TASK run on trigonal Re2SSe3 [P3m1] finished: DOS within ~0.2 eV of EF = 0.851 states/eV per atom
r2SCAN meta-GGA run on Fe5Co2Ni [P42/mmc] (remark: doubtful: it includes the strain energy of another functional's geometry) finished: energy relative to the ordered I4/mmm structure = -3.445 meV/atom
TM run on tetragonal CoAu6Al [P4/mmm] (remark: not the ground state; doubtful) finished: DOS within ~0.4 eV of EF = 0.419 states/eV per atom
WC run on tetragonal ScFeGe [I4/mmm], FM state finished: DOS within ~0.4 eV of EF = 0.603 states/eV per atom, spin polarization around the Fermi energy = -15.64 %, largest local magnetic moment (spin contribution) = 0.341 Bohr magnetons [measured: ScFeGe (hexagonal Fe2P-type, P-62m): ordered moment = 0.53 μB (single crystal, for Fe, 4 K, single-crystal neutron diffraction)]
PBEsol+U+SOC run on tetragonal CeSc2In3 [P4/mmm] finished: calculated bandgap = 0.00 eV
DFT-LDA run on trigonal Ca2MgO3 [P-3m1] finished: electron effective mass = 0.67 mₑ
HSE06 hybrid DFT run on hexagonal U2NiZnSn2 [P-6m2], under biaxial strain of +2% in the (0001) plane finished: calculated bandgap = 0.00 eV
PET-OMat-S (machine-learned potential) run on tetragonal CrRhPd6 [P4/mmm] (remark: not the ground state; without LO-TO splitting) finished: highest-frequency Γ mode without LO–TO splitting = 214 1/cm
DFT (PBEsol) run on tetragonal CaGa2S4 [I4/m] finished: G_Hill = 14.64 GPa, aggregate Young's modulus Y (VRH) = 36.28 GPa, elastic constant C11 = 47.83 GPa, elastic constant C12 = 6.03 GPa, elastic constant C13 = 3.76 GPa
r2SCAN+rVV10 run on monoclinic ZrSnPt2Se8 [P2/m] finished: average volume per atom = 23.8 Å³/atom
DFT (PBEsol) run on σ-Ta2Al [P4_2/mnm] finished: average volume per atom = 16.7 Å³/atom
r2SCAN meta-GGA run on hexagonal Co7Ni [P-6m2] finished: DOS within ~0.2 eV of EF = 0.761 states/eV per atom, spin polarization around the Fermi energy = -67.99 %, largest local magnetic moment (spin contribution) = 1.852 Bohr magnetons
HSE06 hybrid DFT run on tetragonal Mo2FeGaN [P4/mmm] (remark: doubtful) finished: largest local magnetic moment (spin contribution) = 2.693 Bohr magnetons
r2SCAN meta-GGA run on trigonal PdAg2Cu3Sn6 [P3m1], uniaxial [0001] strain of -1% finished: a-axis lattice constant = 4.199 Å, lattice parameter c = 15.91 Å, volumetric mass density = 8.373 g/cm^3, mean distance to the closest neighbouring atom = 2.651 Å, d_min(Pd–first shell) = 2.605 Å, longest Pd–X distance (X = first-shell neighbor) = 2.800 Å
SCAN+rVV10 run on rhombohedral AgTePSe [R3m] finished: ΔHf = 0.16 eV per atom
PET-OMat-S (machine-learned potential) run on Ni9ZnSn2 [P4/mmm] (remark: without LO-TO splitting) finished: highest-frequency Γ mode without LO–TO splitting = 263 1/cm